Rb2MgFeH6 (P-3m1), (11-20) surface, 11.9 Å film by v2-sregTM -> computed minimum vertical band gap 0.875 eV
Fr2TlAlF6 (Fm-3m, cubic) by HSE06 hybrid DFT -> computed minimum vertical band gap 6.925 eV
GaAl4P2As3 (Imm2, orthorhombic) by HSE06 hybrid DFT -> computed minimum vertical band gap 2.250 eV
CdZn2O3 (I4/mmm) by r2SCAN meta-GGA -> computed minimum vertical band gap 1.964 eV
Hf2PtSe3Te3 (Cm, monoclinic), free-standing 2D crystal, 2 ML by HSE06+D3 (remark: doubtful: the cells may differ in a second way, such as a distortion that only some of them made, so their differences needn't come from the stated change) -> computed minimum vertical band gap 0.818 eV
(11-20) BiSF surface (P63mc, hexagonal), d_slab = 8.1 Å by HSE06 hybrid DFT -> computed minimum vertical band gap 2.880 eV
Rb2ZrBr6 (Fm-3m, cubic) by GW (G0W0 from r2SCAN) -> computed minimum vertical band gap 5.138 eV
(11-20) NaLiZnTe2 surface (P3m1, trigonal), d_slab = 11.0 Å by HSE06 hybrid DFT -> computed minimum vertical band gap 2.482 eV
AgAlSe2 (P3m1), (11-20) surface, 3.7 Å film by HSE06 hybrid DFT -> computed minimum vertical band gap 3.406 eV; vs expt.: bulk AgAlSe2 (I-42d): band gap 2.55 eV
SrAu2SnSe4 (I222) by HSE12s -> computed minimum vertical band gap 1.022 eV
β-SrCN2 (R-3m), (11-20) surface, 3.9 Å film by DFT (PBEsol) -> computed minimum vertical band gap 3.190 eV
(11-20) BaZrO3 surface (R-3c, rhombohedral), d_slab = 5.9 Å by DFT (PBEsol) -> computed minimum vertical band gap 3.710 eV; vs expt.: bulk BaZrO3 (cubic perovskite, Pm-3m): smallest direct gap 5.3 eV (Γ-Γ)